Simulation summary

| Formula | Symmetry | Case | Functional | Remark | Result | expt. |
|---|---|---|---|---|---|---|
| SrBi2O6 | P-31m | - | r²SCAN | - | a-axis length 5.571 Å; c-axis lattice parameter 5.369 Å | a = 5.541, c = 5.34 Å (diffraction) |
| Na2IrO3 | C2/m | - | GGA-PBE | - | ΔEf -1.2 eV/atom | - |
| NaInSe2 | R-3m | on the r2SCAN structure | PBE0 | - | computed band gap Eg 2.5 eV | - |
| LaAu | Pnma | - | optB86b-vdW | - | ΔEf -0.8 eV/atom | - |
| lorandite (TlAsS2) | - | geometry optimized at the r²SCAN+rVV10 level | r2SCANh | - | computed band gap Eg 2.3 eV | band gap 1.8 eV (lorandite) |
| EuBiW2O9 | Pnma | - | r2SCAN0 | - | cell volume per atom 14 Å3/atom | volume 13.99 Å³/atom (293 K, diffraction) |
| CsBi4Te6 | C2/m | - | GGA-PBE | - | a-axis length 52.762 Å; lattice parameter b 4.461 Å; c-axis lattice parameter 14.731 Å; interaxial angle β 100.66 deg | a = 51.92, b = 4.402, c = 14.512 Å (single crystal, 293 K, single-crystal X-ray diffraction, on the paper's own axes) |
| α-samarium metal | - | - | BLYP | 4f moments left out | site-resolved spin magnetic moment of Sm 0.00 μ_B | ordered moment 0.1 μB (rhombohedral, for Sm) |
| rock-salt lanthanum monosulphide | Fm-3m | - | optB88-vdW | - | cell volume per atom 25 Å3/atom | volume 24.24 Å³/atom (diffraction) |
| malayaite (CaSnSiO5) | - | - | RPBE | - | polycrystalline shear modulus G 53.6 GPa; Young's modulus (isotropic average) 136 GPa; ν (polycrystalline) 0.272; C11 131 GPa; C12 61.1 GPa; C13 50.5 GPa | - |
| fcc iridium | Fm-3m | - | SCAN | - | bulk modulus B 413 GPa | bulk modulus 360 GPa (fcc) |
| tetragonal titanium dodecaberyllide | - | - | PBE+D3 | - | a-axis length 7.182 Å; c-axis lattice parameter 4.070 Å | a = 7.36, c = 4.195 Å (ThMn12 type) |